[PBEsol] Co₉B₂Ge₄ (I4̄2m), +4.5% axial strain in the [001] direction: net magnetic moment μ = 0.32 μB/atom
[PBEsol] Na₂MoF₆ (P3̄1m), +0.75% (101̄0) biaxial strain: net magnetic moment μ = 0.22 μB/atom
[PBEsol] thortveitite-type magnesium pyroarsenate, +2% axial strain in the [010] direction: average volume per atom = 11.9 A^3/atom [expt.: unstrained Mg2As2O7 (C2/m): volume 11.77 Å³/atom (diffraction)]
[HSE12s] CsScS₂ (P6₃/mmc): theoretical Eg^dir = 3.708 eV